Computed values

Pb<sub>2</sub>CuIn [P4/mmm]; DFT (PBEsol); formation energy from the elements: 0.25 eV/atom
CoBr<sub>2</sub>, nanosheet; DFT (PBE); electron affinity: 5.62 eV
MgHgZnTe<sub>3</sub> [P3m1]; PBE+D3; V/N: 32.8 Å^3/atom
SnGeSi<sub>5</sub>C<sub>5</sub> [Cm], ε<sub>biax</sub> = +2% in the (001) plane; r2SCAN+rVV10; average DOS within approximately ±0.4 eV of the Fermi level: 0.146 states/eV per atom
W5MoN6 [Pmm2]; DFT (PBE); calculated bandgap energy: 0.00 eV
EuLuCuS<sub>3</sub> [Cmcm]; PBE+U; largest atomic spin magnetic moment: 6.730 Bohr magnetons
PbGe<sub>2</sub>C [P3m1], at 2 GPa; DFT (r2SCAN); average DOS within approximately ±0.2 eV of the Fermi level: 0.449 states/eV per atom
ZrMoCN [R3m]; DFT (PBE); V/N: 11.3 Å^3/atom
B2 CoFe [Pm-3m]; DFT (PBE); V/N: 11.6 Å^3/atom [observed: volume = 11.66 Å³/atom (diffraction)]
Sb<sub>2</sub>Te<sub>3</sub>, nanosheet; hybrid DFT (HSE06); electron affinity: 4.34 eV
GeSi7 [Pm], +4.5% shear strain between [010] and [100]; PET-OMat-S (machine-learned potential); minimum optical phonon frequency ω<sub>min</sub> at the Γ point (imaginary modes negative): 84.57 cm^-1
MgCoAu [Amm2]; SevenNet-0 (machine-learned potential); bulk modulus B<sub>0</sub>: 91 GPa
RuCo2Si6 [P-3m1]; DFT (PBEsol); average DOS within approximately ±0.2 eV of the Fermi level: 0.352 states/eV per atom
HgInSnO4 [Pmc21]; SCAN; V/N: 13.8 Å^3/atom
YGaO3 [R32], R32 order with 57% unlike pairs; MACE-MPA-0 (machine-learned potential); V/N: 12.4 Å^3/atom
Zn<sub>2</sub>ScAl<sub>3</sub>O<sub>8</sub> [R-3m], ε<sub>biax</sub> = +1.6% in the (0001) plane; CHGNet 0.3.0 (machine-learned potential); V/N: 10.6 Å^3/atom
rocksalt SiC [Fm-3m]; DFT (LDA); ρ<sub>calc</sub>: 4.145 g/cm^3; ⟨d<sub>NN</sub>⟩: 2.003 Å; length of lattice vector a: 4.005 Å; smallest separation between any silicon atom and another atom: 2.003 Å [observed: SiC (alpha, wurtzite, P63mc): density = 3.21 g/cm³ (300 K)]
Ga2NP [P3m1], at 1.5 GPa; DFT (LDA); length of lattice vector a: 3.461 Å; unit-cell edge length c: 17.26 Å; ρ<sub>calc</sub>: 5.132 g/cm^3; ⟨d<sub>NN</sub>⟩: 2.053 Å
ordered In<sub>0.125</sub>Ga<sub>0.75</sub>Al<sub>0.125</sub>N [Cm]; GFN1-xTB (tight binding); V/N: 13.4 Å^3/atom
VP<sub>2</sub>O<sub>7</sub> [P2<sub>1</sub>], ε<sub>biax</sub> = -2.4% in the (100) plane; DFT (PBE); V/N: 12.6 Å^3/atom [observed: unstrained VP2O7 (P21): volume = 12.38 Å³/atom (diffraction)]
NiNb<sub>2</sub>O<sub>6</sub> [P4<sub>2</sub>/mnm]; hybrid DFT (HSE06); largest atomic spin magnetic moment: 1.713 Bohr magnetons
Fe<sub>6</sub>GaAs [P-6m2], magnetic moments reversed on every other (0001) plane; SCAN (remark: doubtful: it includes the strain energy of another functional's geometry); ΔE relative to the FM-initialized calculation: 189.5 meV per Fe atom
ordered WSe<sub>0.5</sub>Te<sub>1.5</sub> [C2/m]; DFT (LDA); orientationally averaged effective hole mass (harmonic average): 1.368 m0; shear modulus (VRH average): 43.38 GPa; Young's modulus (Voigt–Reuss–Hill average): 103.0 GPa; frequency of the highest optical mode at Γ in the computed cell: 264.1 cm^-1; relative energy vs. the Imm2 ordering with 36% heteroatomic pairs: -2.179 meV/atom; polycrystalline Poisson's ratio ν (Hill average): 0.187
bcc Fe; DFT (r2SCAN); average DOS within approximately ±0.2 eV of the Fermi level: 0.667 states/eV per atom; mean carrier speed at the Fermi energy: 5.076 10⁵ m/s; spin polarisation of the electronic states near the Fermi level: -65.95 %; largest atomic spin magnetic moment: 2.885 Bohr magnetons [observed: ordered moment = 2.2 μB (for Fe, polarized neutron diffraction)]
beta-Li<sub>3</sub>Sb, ε<sub>biax</sub> = +1.2% in the (111) plane; GW (G0W0@PBEsol); calculated lowest direct bandgap: 2.833 eV [observed: Li3Sb (Fm-3m): smallest direct gap = 3.1 eV (film, optical)]
ordered CdS<sub>0.8</sub>Se<sub>0.2</sub> [Imm2], uniaxial strain ε = +2.4% along [001]; DFT (PBEsol); electron band mass: 0.10 m0
ordered Sn<sub>0.125</sub>Si<sub>0.875</sub>C [P3m1], uniaxial strain ε = -2% along [0001]; DFT (PBEsol); minimum optical phonon frequency ω<sub>min</sub> at the Γ point (imaginary modes negative): 76.88 cm^-1; mean clamped-ion dielectric constant: 7.475; long-wavelength index of refraction (isotropic average): 2.734; signed birefringence (n<sub>ε</sub> − n<sub>ω</sub>): 0.059
SnPI [Cm], applied [010]–[001] shear of +3.38%; DFT (LDA) (remark: doubtful: the k-points may have missed a band edge, or a crossing of bands); electron band mass: 0.24 m0
Ag<sub>2</sub>MnAlF<sub>7</sub> [Ima2]; PBE+U; largest atomic spin magnetic moment: 4.680 Bohr magnetons
K<sub>3</sub>Cl<sub>2</sub>Br [P-6m2], at the lattice parameters of Rb<sub>3</sub>Cl<sub>2</sub>Br; DFT (PBE); calculated lowest direct bandgap: 3.983 eV
Bi<sub>4</sub>O<sub>4</sub>TeSe [Cmmm], uniaxial strain ε = +1% along [010]; MACE-MPA-0 (machine-learned potential); strain energy: 0.510 meV/atom; σ<sub>uniaxial</sub> (tensile > 0): 0.821 GPa
MgHg<sub>2</sub>SeTe<sub>2</sub> [P3m1], applied [0001]–[11-20] shear of +0.75%; DFT (PBE); strain energy: 0.067 meV/atom; shear stress σ<sub>s</sub>: 0.086 GPa